{"compound": "CsCl-type GaCo", "method": "BLYP", "volume per atom [Å3/atom]": 12.5, "measured": "volume 11.92 Å³/atom (diffraction)"}